formula; symmetry; theory; volume [Å³ per atom]; experiment
Mg2NiPdSb2; R3m; r2SCAN+rVV10; 19.3; -
AgCFHgO3; P1; r2SCAN meta-GGA; 13.1; -
matlockite-type barium hydride chloride; -; rev-vdW-DF2; 22.8; volume = 23.29 Å³/atom (diffraction)
GePtZn; F-43m; DFT (PBE); 18.0; -